Calculated properties

## M-type LuTaO4 in C2/c
GGA-PBE results
volume: 12 Å³/atom
observed: LuTaO4 (P2/c): volume 11.92 Å³/atom (diffraction)

## Cs2TlGaF6 in Fm-3m
r²SCAN results
net moment: 0.0 μB/atom

## LiNiMn2F7 in P-1
HSE results
net moment: 0.7 μB/atom

## OsBi4Br2 in C2/m
r2SCAN+rVV10 results
computed band gap: 0.7 eV

## LiF
r2SCAN, Reuss's bound at 300 K results
Reuss bulk modulus at 300 K by r2SCAN: 66.4 GPa
observed: bulk modulus 66.5 GPa (powder, equation-of-state fit, energy-dispersive X-ray diffraction)

## Pr2Lu4O9 in Cm
GGA-PBEsol results
density: 9.04 g/cm³

## Li2Eu2BiSb in P21/m
r²SCAN results
density: 6.68 g/cm³
energy above competing phases: 1 meV/atom
cohesive energy: 3.10 eV/atom
states at Fermi level: 0.10 per eV per atom

## CePt3Si in P4mm
r²SCAN results
density: 13.64 g/cm³
cohesive energy: 6.29 eV/atom
states at Fermi level: 0.851 per eV per atom